Simulation summary

Compound & Symmetry & Case & Method & Remark & Volume [Å³ per atom] & experiment \\
\hline
AlCo & R-3m & - & EAM (force field) & doubtful: it relaxed to a cell whose proportions differ from the given one's by over 8% & 13.7 & - \\
WSeS & Cm & -1% biaxial strain in the (001) plane & GFN1-xTB (tight binding) & - & 17.5 & - \\
Ag3Sn & P-6m2 & at 7.5 GPa & DFT-LDA & - & 17.0 & Ag3Sn (Pmmn) at ambient pressure: volume 18.49 Å³/atom (diffraction) \\
R-phase bismuth iron oxide & - & - & DFT (PBE) & - & 12.8 & volume 12.47 Å³/atom (295 K, diffraction) \\